Calculated properties

- AlGa₆P₃As₄ (R3m), +1.5% uniaxial strain parallel to [112̄0]: AM05 effective mass of electrons 0.18 m_0
- SnSi2O6 (C2): SevenNet-l3i5+D3(BJ) (machine-learned potential) enthalpy of formation -2.33 eV per atom
- double perovskite strontium copper tellurate: DFT (PBEsol) (remark: doubtful: the gap is so narrow that the bands may be inverted) harmonic mean of the directional hole effective masses 1.217 m_0
- zirconium silicon sulfide (ZrSiS) (P4/nmm), (001) biaxial strain, ε = -2.4%: DFT (PBE) cell volume per atom 16.7 Å³/atom; vs experimental value: unstrained ZrSiS (P4/nmm): volume = 16.95 Å³/atom (diffraction)
- cubic strontium titanate (Pm3̄m), +0.75% uniaxial strain parallel to [111]: WC calculated band gap Eg 1.77 eV; vs experimental value: unstrained SrTiO3 (Pm-3m): band gap = 3.2 eV (bulk)
- L12 AuCu3 (Pm-3m), at 12 GPa: MACE-MPA-0 (machine-learned potential) cell volume per atom 12.6 Å³/atom; vs experimental value: AuCu3 (Pm-3m) at ambient pressure: volume = 13.08 Å³/atom (diffraction)
- SrCaTi2O6 (Imm2): LDA+U calculated band gap Eg 2.61 eV
- Al₂GaPAs₂ (Imm2): MS2 (remark: doubtful: it includes the strain energy of another functional's geometry) enthalpy of formation -0.54 eV per atom